DFT results

CuMg3La (P21/m) was studied in r²SCAN, where its zz component of the La electric-field-gradient tensor in its principal axis system equals -2.54 ×10²¹ V/m², its ηQ(La) equals 0.90, its abs(CQ) for La equals 12.6 MHz, its maximum lanthanum nuclear quadrupole resonance (NQR) frequency equals 2.47 MHz, its zz component of the Cu electric-field-gradient tensor in its principal axis system equals 2.88 ×10²¹ V/m² and its ηQ(Cu) equals 0.92.

AlFe3Zr2 (R-3m) was studied in r²SCAN, where its C11 equals 250 GPa, its C12 equals 88.3 GPa, its C13 equals 64.5 GPa, its C33 equals 240 GPa, its C44 equals 59.0 GPa and its C14 equals 0.4 GPa.

Ga3Ti12Ge (Pmmm) was studied in r²SCAN, where its Js equals 0.060 T and its degree of spin polarisation at the Fermi energy equals 14 %.

Pd12CoCr3 (P4/mmm) was studied in r²SCAN, where its formation energy from the elements equals -0.12 eV per atom.

Within r²SCAN, Re2Gd2Si2B (C2/m) is found to have a Si 3p electron count per atom (filled states) of 2.9, a Si 3p-band center vs. EF (occupied states) of -3.51 eV, a B 2p electron count per atom (filled states) of 2.4 and a B 2p-band center vs. EF (occupied states) of -2.79 eV.

Within r²SCAN, NbHfGe (Pnma) is found to have an imaginary dielectric function ε2 (interband only) at 0.5 eV of 48, an imaginary dielectric function ε2 (interband only) at 0.75 eV of 47, an imaginary dielectric function ε2 (interband only) at 1 eV of 32, an imaginary dielectric function ε2 (interband only) at 1.25 eV of 30, an imaginary dielectric function ε2 (interband only) at 1.5 eV of 25 and an imaginary dielectric function ε2 (interband only) at 2 eV of 20.

Within r²SCAN, IrLaO4 (P21/c) is found to have a formation energy from the elements of -2.06 eV per atom.

Sn2Ga2La (Cmcm) was studied in r²SCAN, where its density of states at the Fermi level with spin-orbit coupling equals 0.44 per eV per atom.

Within r²SCAN, AuCuSr3 (C2/m) is found to have a ħω_p of 2.50 eV, an RMS Fermi velocity of 3.43 ×10⁵ m/s, a resistivity–mean free path product (ρλ) of 29.3 ×10⁻¹⁶ Ω m², a minimum unscreened plasma frequency of 2.19 eV, a maximum plasma frequency of 2.83 eV and a resistivity–mean free path product along the best axis of 23.7 ×10⁻¹⁶ Ω m².

Within r2SCAN shifted to the HSE06 gap, ZnH4C4O4 (C2/c) is found to have a long-wavelength refractive index of 1.58, a high-frequency dielectric constant of 2.50, a refractive index at 589 nm of 1.60, a double refraction at long wavelengths of 0.151, a Δn(589 nm) of 0.158 and an Abbe coefficient of 59.

Within r²SCAN, Ir2Sr13 (P-1) is found to have a bulk modulus of 13.3 GPa.

V3Cr2Fe (P4/mmm) was studied in r²SCAN, where its imaginary dielectric function ε2 (interband only) at 3 eV equals 29 and its imaginary dielectric function ε2 (interband only) at 5 eV equals 9.7.

BaRbPO4 (Pnma) was studied in r²SCAN, where its elastic shear modulus equals 29.9 GPa, its modulus of elasticity in tension equals 76.9 GPa, its lateral contraction ratio ν equals 0.28, its ρ_calc equals 4.66 g cm⁻³, its bulk modulus equals 59.3 GPa and its universal anisotropy factor AU equals 0.03.

Cu3SrO4 (Pm-3n) was studied in r2SCAN+U, where its maximum spin moment within an atomic sphere equals 0.58 μ_B and its total energy of the lowest non-AM ordering minus that of the lowest AM ordering equals -18 meV per magnetic atom.

Within r²SCAN, ordered Hf0.5Ti0.5O2 (P-1) is found to have a zz component of the Hf electric-field-gradient tensor in its principal axis system of -17.6 ×10²¹ V/m², a ηQ(Hf) of 0.91, an abs(CQ) for Hf of 1436 MHz, a maximum hafnium nuclear quadrupole resonance (NQR) frequency of 280 MHz, a zz component of the Ti electric-field-gradient tensor in its principal axis system of -4.90 ×10²¹ V/m² and a ηQ(Ti) of 0.33.

Sn (I41/amd) was studied in r²SCAN, where its maximum ρλ over the transport axes equals 8.27 ×10⁻¹⁶ Ω m².

Within r2SCAN+rVV10, RbAgCu2I4 (I222) is found to have an electron DOS mass mde of 0.43 m_0, a NC (300 K) of 7e+18 cm^-3, an energy difference between the first and second conduction bands of 0.73 eV, an effective mass of a hole (m*h) of 1.5 m_0, a mdh* of 1.5 m_0 and an effective DOS Nv (T = 300 K) of 4.7e+19 cm^-3.

Within HSE, SnZnCuAgSe4 (I-4) is found to have a theoretical smallest direct gap of 0.79 eV, a theoretical Eg^SOC of 0.71 eV and a theoretical lowest direct energy gap with spin–orbit effects of 0.71 eV. Experiment gives SnZnCuAgSe4 (alloy, I-4) a band gap of 1.12 eV (film).

PaCe2Ba3P6 (C2/m) was studied in r2SCAN+rVV10, where its Js equals 0.034 T and its degree of spin polarisation at the Fermi energy equals 100 %.

Within r²SCAN, Zn3Mn (P63/mmc) is found to have a maximum ρλ over the transport axes of 10.3 ×10⁻¹⁶ Ω m² and a degree of transport spin polarisation of 51 %.

Within r²SCAN, SrLa3Ni8 (R3m) is found to have a reflectance at 450 nm of 56 %, a reflectance at 550 nm of 52 %, a reflectance at 633 nm of 54 % and a reflectance at 650 nm of 54 %.

SrPt3 (R-3m) was studied in r²SCAN, where its ⟨q_Bader⟩(Sr) equals 1.41 e and its ⟨q_Bader⟩(Pt) equals -0.47 e.

Within r²SCAN, Mn2NbTi (P4/mmm) is found to have a ħω_p of 5.45 eV, an RMS Fermi velocity of 5.67 ×10⁵ m/s, a resistivity–mean free path product (ρλ) of 10.1 ×10⁻¹⁶ Ω m², a minimum unscreened plasma frequency of 5.38 eV, a maximum plasma frequency of 5.48 eV and a resistivity–mean free path product along the best axis of 10.0 ×10⁻¹⁶ Ω m².

Within r²SCAN, Ru2YP2 (I4/mmm) is found to have a zz component of the Y electric-field-gradient tensor in its principal axis system of -3.94 ×10²¹ V/m², a ηQ(Y) of 0.00, a zz component of the Ru electric-field-gradient tensor in its principal axis system of 0.31 ×10²¹ V/m², a ηQ(Ru) of 0.00, an abs(CQ) for Ru of 3.44 MHz and a maximum ruthenium nuclear quadrupole resonance (NQR) frequency of 1.03 MHz.